{"formula": "HfO2", "sg": "P4_2/nmc", "case": "(100) plane strained biaxially by +2.4%", "experiment": "unstrained HfO2 (P21/c): volume = 11.53 Å³/atom (diffraction)", "xc": "revTPSS", "mean atomic volume [Å³ per atom]": 11.3}
{"formula": "Ge3PtY", "sg": "I4mm", "xc": "r2SCAN-L", "mean atomic volume [Å³ per atom]": 19.8}